Computed values

With HSE06+D3(BJ), we obtain for Br2 Ge1 Lu2 (space group No. 164) (remark: doubtful: it includes the strain energy of another functional's geometry) a formation enthalpy of -1.7 eV/atom.
With PET-OMAD-S (machine-learned potential), we obtain for tungsten carbide (WC) (space group No. 129) a cell volume per atom of 10 A^3/atom. As measured, WC (P-6m2) has a volume of 10.32 Å³/atom (diffraction).
Calculations on Sr3MnBi2O9 (space group P-3m1) with HSE06 yield a formation enthalpy of -1.8 eV/atom.
Calculations on Cr1 Fe5 Zn2 (space group No. 139) with rVV10 (remark: doubtful) yield a softest optical mode frequency at q = 0 (negative if unstable) of 141.9 cm-1.